compound  symmetry  case  observed  theory  remark  volume per atom [Å^3/atom]
As$_{2}$B$_{3}$Sb  #119  ε$_{biax}$ = +1% in the (001) plane  -  r²SCAN  -  15.4
CuLaSe$_{3}$Sr  #11  -  -  r²SCAN  -  27.6
NbSnTi$_{2}$  #63  -  -  PET-OMat-S (machine-learned potential)  -  18.2
ClCsF$_{6}$  #148  ε$_{biax}$ = -1.6% in the (0001) plane  -  LDA  -  14.9
MoO$_{6}$Zn$_{3}$  #148  -  -  HSE06  -  11.0
AlCV$_{2}$  #160  -  -  rVV10  -  12.1
CHfN$_{2}$Zr$_{2}$  #44  -  -  HSE06  -  12.1
β-Si3N4  P63/m  -2% uniaxial strain along [0001]  unstrained Si3N4 (P63/m): volume = 10.40 Å³/atom (295 K, diffraction)  GFN1-xTB (tight binding)  -  11.2
NiO$_{6}$SrTe  #149  -  -  PBEsol  -  13.1
Br$_{2}$ClCsIn$_{2}$  #139  -  -  PBEsol  -  36.5
L1₁-ordered CuPt  -  under an applied pressure of 9 GPa  -  N12-SX  -  13.2
AsBaO$_{6}$Rh  #149  -  -  HSE06  -  14.1
fluorite-type O$_{2}$Sn  -  -  O2Sn (P42/mnm): volume = 11.91 Å³/atom (diffraction)  r²SCAN  -  10.8
B20 FeSi  -  -  -  r²SCAN  -  10.7
ε-H$_{2}$Zr  #139  -  volume = 9.09 Å³/atom (diffraction)  PBEsol  -  8.9
Nb$_{2}$O$_{6}$TaW  #146  -  -  PBEsol  -  11.1
Fe$_{5}$Ge  #65  -  -  PBEsol  doubtful: it relaxed to a cell whose proportions differ from the given one's by over 8%  11.0
CaCoH$_{6}$Li  #216  ε$_{biax}$ = -2% in the (110) plane  -  r²SCAN  -  8.3
Al5P2Sb3  R3m  -  -  PET-MAD-S 1.6 (machine-learned potential)  -  25.7
CsHSn  #40  -  -  r²SCAN  -  34.4
RbAgTe  P-6m2  -  -  r2SCAN+SOC  -  34.8
Au$_{2}$CaSrZn  #44  ε_[001] = -1%, uniaxial  -  HSE06  -  25.1
Ag$_{2}$SSe$_{2}$Sn  #36  -  -  PBEsol  -  25.7
Sn3TeSe5  R3  -  -  r2SCAN+rVV10  -  27.5
CdAt2  P-3m1  -  -  rVV10  -  39.5
Ta5W  P-3m1  at 16 GPa  -  SevenNet-l3i5 (machine-learned potential)  -  16.8
GaO$_{4}$P  #82  ε_[110] = +0.5%, uniaxial  unstrained GaO4P (P3121): volume = 12.74 Å³/atom (293 K, diffraction)  r²SCAN  -  15.0
Pb$_{5}$S$_{2}$Se$_{2}$Te  #160  ε_[0001] = +1%, uniaxial  -  r²SCAN  -  29.4
NbNi$_{4}$  #87  -  -  LDA  -  11.4
CaO$_{6}$Rh$_{2}$  #162  -  -  r²SCAN  doubtful  12.6
BaRh$_{2}$Sb  #166  -  -  PBEsol  -  23.9
Br$_{3}$CaIK$_{2}$  #8  -  -  r²SCAN  -  35.2